Simulation summary

formula & symmetry & system & theory & remark & result & observed \\
\hline
Ba2YbTaO6 & Fm-3m & - & r2SCAN & - & lattice constant a 8.383 Å; density 8.171 g/cm³; mean distance to the nearest neighbour 2.211 Å & a = 8.39 Å (diffraction) \\
Ba3MgTa2S9 & P-3m1 & - & r²SCANh & - & calculated band gap 1.2 eV & - \\
C13H6Cl2N3O2 & P21/c & - & HSE06+D3 & - & calculated band gap 1.2 eV & - \\
monoclinic AgBiCuF$_8$ & Cm & -1.5% uniaxial deformation along [100] & SevenNet-l3i5 (machine-learned potential) & - & energy relative to the unstrained cell 0.214 meV/atom; uniaxial stress, positive in tension -0.296 GPa & - \\
tetragonal Bi$_3$Cd$_4$Rb & P4/mmm & - & MN12-L & doubtful & density of states within about 0.2 eV of the Fermi level 0.195 states/eV per atom & - \\
tetragonal IrLi$_2$Mg & I4/mmm & - & LDA & - & volume 14 Å³ per atom & - \\
tetragonal AgCdCsSe$_2$ & I$\bar{4}$m2 & - & evGW0@r²SCAN & - & onset of strong absorption (10 per μm) 3.164 eV; reflectance at 589 nm 19.98 %; refractive index at 589 nm 2.614; extinction coefficient at 589 nm 0.076; refractive index at 193 nm 2.396; extinction coefficient at 193 nm 1.301 & - \\
triclinic O$_2$Si & P1 & +2% uniaxial deformation along [100] & HSE06 & - & calculated smallest direct gap 7.533 eV; energy relative to the unstrained cell 2.350 meV/atom; uniaxial stress, positive in tension 2.405 GPa & unstrained O2Si (P42/mnm): optical gap = 8.75 eV (single crystal, 290 K, optical absorption threshold) \\
cubic HfHgNi$_4$ & F$\bar{4}$3m & - & r²SCAN+rVV10 & - & formation energy -0.3 eV per atom & - \\
trigonal HgPb$_5$S$_3$Te$_3$ & P3m1 & - & PBEsol & - & calculated band gap 0.3 eV & - \\
trigonal CN$_4$Ta$_3$Zr$_2$ & P3m1 & - & PET-OMat-S (machine-learned potential) & - & elastic constant C44 117.6 GPa; Poisson's ratio (Hill average) 0.254; longitudinal speed of sound in a polycrystal 6.438 km/s; transverse speed of sound in a polycrystal 3.696 km/s; elastic Debye temperature 539.5 K & - \\
monoclinic Co$_2$Ni$_2$PdPt$_5$ & P2/m & -1% uniaxial deformation along [100] & PET-OMat-S (machine-learned potential) & - & volume 14 Å³ per atom & - \\